Be2 Se4 Te1 Zn3 (R3m, no. 160); PBEsol+U; atomic volume 21 Å^3/atom
t-Se, under biaxial strain of -2% in the (10-10) plane; PBEsol+D3(BJ); atomic volume 22 Å^3/atom; vs lab value: unstrained Se (P3221): volume 27.10 Å³/atom (diffraction)
MgGa2Zn2 (I4/mmm); GGA-PBEsol; atomic volume 17 Å^3/atom
Be3HgTe4 (P-43m), -3% biaxial strain in the (110) plane; GGA-PBEsol; atomic volume 24 Å^3/atom
ordered Ba0.5Sr2.5SiO5 (Fmm2, no. 42), under biaxial strain of -3.6% in the (001) plane; PET-OMAD-S (machine-learned potential); atomic volume 14 Å^3/atom
half-Heusler NbIrSn, under biaxial strain of +0.8% in the (001) plane; MACE-MPA-0 (machine-learned potential); atomic volume 21 Å^3/atom
Sc2GaN3 (Immm), +2.4% biaxial strain in the (001) plane; CHGNet 0.3.0 (machine-learned potential); atomic volume 11 Å^3/atom
Mo2N (R-3m), at 2 GPa; HSE06; atomic volume 12 Å^3/atom; vs lab value: Mo2N (I41/amd) at ambient pressure: volume 11.76 Å³/atom (diffraction)
Ag1 Cl4 In1 (I-4, no. 82), at a pressure of 3 GPa; HSE06; atomic volume 26 Å^3/atom
Li1 Lu1 Ni1 Sn1 (F-43m, no. 216), under biaxial strain of +2% in the (001) plane; HSE06; atomic volume 17 Å^3/atom
Ca1 Pb1 Rh2 Tl1 (I4mm, no. 107), at a pressure of 5 GPa; SevenNet-0 (machine-learned potential) (remark: doubtful: it relaxed to a cell whose proportions differ from the given one's by over 8%); atomic volume 22 Å^3/atom
TiTaW2 (F-43m); HSE06; atomic volume 16 Å^3/atom
ordered MoS0.5SeTe0.5 (P3m1, no. 156); r²SCAN+rVV10; atomic volume 21 Å^3/atom
Pt1 S3 Se3 Sn2 (P3m1, no. 156), [0001] axis strained uniaxially by +1.2%; r²SCAN+rVV10; atomic volume 23 Å^3/atom
ordered AuIn0.5Ga0.5O2 (P-6m2, no. 187); r²SCAN+D3(BJ); atomic volume 13 Å^3/atom
Ag1 Eu1 Ge2 Pt1 (I-4m2, no. 119); SevenNet-0 (machine-learned potential) (remark: not the ground state); atomic volume 21 Å^3/atom
LiMnO2 (P2/c); r²SCANh; atomic volume 9 Å^3/atom; vs lab value: LiMnO2 (Pmmn): volume 9.23 Å³/atom (diffraction)
Cu1 Hf1 Ir1 (Cmcm, no. 63), under biaxial strain of -2.25% in the (010) plane; PET-MAD-S 1.6 (machine-learned potential); atomic volume 16 Å^3/atom
Cd3 Hg2 S6 Zn1 (P3m1, no. 156); MS0; atomic volume 25 Å^3/atom
Al3 As3 Bi1 Ga1 (Pmm2, no. 25); r²SCAN; atomic volume 25 Å^3/atom
As1 Ga3 N3 Sb1 (Cm, no. 8); HSE06; atomic volume 15 Å^3/atom
ordered Cs0.5Na0.5MgSb0.25As0.75 (I4mm, no. 107), under biaxial strain of -1.2% in the (001) plane; GGA-PBEsol; atomic volume 29 Å^3/atom
RbK2Br3 (P-3m1); r²SCAN; atomic volume 38 Å^3/atom
Pb3 Si3 Sn2 (Cmm2, no. 35); HSE06; atomic volume 31 Å^3/atom